KGdSiS₄ in P2₁ by HSE06 -> calculated Eg 3.8 eV
lead orthoarsenate in P2₁/c by HSE06 -> calculated Eg 4.7 eV
Y₄ZrSb₅ in I4/mmm by r²SCAN+rVV10 -> calculated Eg 0.0 eV
lead(II) titanate in P2₁/c by r2SCAN -> calculated Eg 2.6 eV
thulium orthovanadate in I4₁/amd by HSE06 (remark: 4f levels left out) -> calculated Eg 4.5 eV; vs experiment: band gap = 3.7 eV (optical measurement)
Ba₂ScZrO₆ in Fm3̄m by HSE06 -> calculated Eg 0.0 eV
LiYNpS₄ in Imma by HSE06 -> calculated Eg 2.6 eV
Ba2In2O5 in C2/c by HSE06 -> calculated Eg 2.1 eV; vs experiment: Ba2In2O5 (Ima2): optical gap = 2.94 eV (at an unstated temperature, by diffuse reflectance spectroscopy, on a polycrystal)
ThSnS in P4/nmm by r2SCAN -> calculated Eg 0.0 eV
SrCaZn in P4/nmm by r2SCAN -> calculated Eg 0.0 eV
tungstia in P2₁/c by GW (G0W0@r²SCAN) -> calculated Eg 3.3 eV; vs experiment: WO3 (phase not stated): band gap = 2.7 eV (indirect, approximate)
NaFeSe2 in C2/c by HSE06 -> calculated Eg 2.1 eV